First-principles data

PBEsol gives Ni2Cu2InSn [I4mm] a calculated electronic band gap of 0.0 eV.
WC gives AuRb2Cl [P4/mmm] a formation enthalpy of -1.0 eV atom⁻¹.
HISS gives ordered Sc1.5Ga0.5YN3 [P3m1] (keeping the Sc3In2GaN6 lattice) a calculated electronic band gap of 3.6 eV.
PET-MAD-S 1.6 (machine-learned potential) predicts that AlIr2Ca2Si [P4mm] has a lowest ω_opt(Γ) (< 0 if imaginary) of 126.6 1/cm.
LDA predicts that Bi2AsSe2 [C2/m] has an ω_max(Γ) of the simulation cell of 243.3 1/cm.
HSE06 predicts that AlAu2Cd [P4/mmm] has a density of states within about 0.2 eV of the Fermi energy of 0.231 states/eV per atom, an average Fermi velocity of 12.98 10⁵ m/s, a VRH shear modulus G of 18.18 GPa, a Young's modulus E in the Hill approximation of 51.67 GPa, a single-crystal elastic constant C11 of 114.9 GPa and a single-crystal elastic constant C12 of 96.62 GPa.
In the lab, HfPdGa (P-62c) shows a volume of 16.99 Å³/atom (293 K, diffraction). PET-OMat-S (machine-learned potential) predicts that HfPdGa [P-6m2] has a volume per atom of 17 Å^3/atom.
MACE-MPA-0+D3(BJ) (machine-learned potential) predicts that SnGe [P3m1] (+1.5% biaxial strain in the (11-20) plane) (remark: without LO-TO splitting) has a highest optical phonon frequency at Γ of 213 1/cm.
HSE06 gives SnSi4Ge2C [Pm] a calculated electronic band gap of 0.0 eV.
mBEEF predicts that SnKSb [R3m] has a conduction-band effective mass of 0.08 mₑ.
r2SCAN predicts that gamma-Sr2GeSe4 (under biaxial strain of -2.25% in the (001) plane, other dimensions fixed) has a static k value of 11.
PBEsol gives MgAg2GeS4 [P-42m] a calculated electronic band gap of 0.5 eV.
r2SCAN gives ordered Ti4FeZn0.5Cd0.5 [I4/mmm] (-0.75% [001] uniaxial strain) a volume per atom of 16 Å^3/atom.
AM05 predicts that NiHfSi2 [Pmn2_1] has a density of states within about 0.2 eV of the Fermi energy of 0.281 states/eV per atom.
Stillinger-Weber (force field) predicts that ordered Cd0.5Hg0.5S0.25Se0.25Te0.5 [Cmm2] has a volume per atom of 30 Å^3/atom.
TM gives AgNaTe [Cmme] a volume per atom of 30 Å^3/atom.